{"compound": "Ca2InPN4", "space_group": "Pmn21", "method": "G0W0 with spin-orbit coupling", "calculated energy gap [eV]": 2.3}
{"compound": "ordered Cd0.25Zn0.75Se", "space_group": "I-42m", "method": "G0W0 with spin-orbit coupling", "calculated energy gap [eV]": 2.3, "measured": "Cd0.25Zn0.75Se (alloy, F-43m): band gap 2.46 eV (film, 15 K, photoluminescence)"}
{"compound": "Ca3SnSi2O9", "space_group": "P21/c", "method": "DFT-HSE06", "calculated energy gap [eV]": 5.5}
{"compound": "α-lanthanum metaborate", "method": "DFT-HSE06", "calculated energy gap [eV]": 7.5}
{"compound": "Ag2MgGeSe2S2", "space_group": "C2", "method": "DFT-HSE06", "calculated energy gap [eV]": 1.6}
{"compound": "Cu2HgSnS4", "space_group": "I-42m", "method": "DFT-HSE06", "calculated energy gap [eV]": 0.7, "measured": "band gap 0.83 eV (powder, UV/Vis/NIR diffuse reflectance)"}
{"compound": "Mg2MnPd5", "space_group": "Pbam", "method": "DFT-r2SCAN", "calculated energy gap [eV]": 0.0}
{"compound": "Mg6SeS5", "space_group": "C2/m", "system": "start: r²SCAN", "method": "GW (G0W0 from r2SCAN)", "calculated energy gap [eV]": 4.5}